Crystal; Symmetry; System; measured; Functional; Remark; Result
rhombohedral CrAuO2; R-3m, #166; at 10 GPa; -; r2SCAN; -; largest spin moment on one atom 2.854 μB
CuCrO2; R-3m; -; ordered moment 2.8 μB (single crystal, for Cr, 5 K, neutron diffraction); r2SCAN; not the ground state; largest spin moment on one atom 2.898 μB
triclinic Rh2CoZn5; P-1, #2; -; -; PBE; -; largest spin moment on one atom 0.970 μB
cubic La2FeAlO6; Fm-3m, #225; at 5 GPa; -; HSE06; -; largest spin moment on one atom 2.881 μB
Na2CoSnO4; C2/m; +2% biaxial strain in the (001) plane; -; r2SCAN+rVV10; -; largest spin moment on one atom 2.583 μB
V6Ni6C; Fd-3m; -; -; PBE; -; largest spin moment on one atom 0.000 μB
monoclinic H4CoO2Cl2; C2/m, #12; -; ordered moment 3.3 μB (for Co); PBE; -; largest spin moment on one atom 2.609 μB
orthorhombic Ba2MgCr3O9; Fmm2, #42; -; -; PBE+U; -; largest spin moment on one atom 2.310 μB
MnNiCl4; Cmmm; +0.75% shear strain between [001] and [010]; -; HSE06; -; largest spin moment on one atom 4.528 μB
NiO; R-3m; +2% uniaxial strain along [11-20]; unstrained NiO (NaCl type, rhombohedrally distorted, R-3m): ordered moment 1.8 μB (for Ni); PBEsol+U; -; largest spin moment on one atom 1.651 μB
orthorhombic Cd2MnSeTe2; Imm2, #44; -3% biaxial strain in the (001) plane; -; r2SCAN; -; largest spin moment on one atom 4.286 μB
hexagonal Gd9W4Sb; P6_3/mmc, #194; -; -; PBE+U; -; largest spin moment on one atom 7.120 μB
LiNbO3-type InFeO3; -; -1% biaxial strain in the (11-20) plane; -; r2SCAN; not the ground state; "largest spin moment on one atom 4.146 μB; energy relative to the unstrained cell 2.117 meV/atom; mean in-plane stress, positive in tension -2.720 GPa"
rhombohedral ZnNi3O4; R-3m, #166; +2% biaxial strain in the (0001) plane, other dimensions held; -; mBJ; -; largest spin moment on one atom 1.740 μB
rhombohedral Mg4MnO5; R-3m, #166; +1.6% uniaxial strain along [0001]; -; PBE+U; -; largest spin moment on one atom 4.529 μB
tetragonal La2V2O7; I4_1/a, #88; -; -; PBE+U; -; largest spin moment on one atom 1.050 μB